formula & experiment & functional & atomic volume [Å³/atom] \\
\hline
rocksaline MgMoN$_{2}$ & volume 9.68 Å³/atom (298 K, diffraction) & PBE & 9.9 \\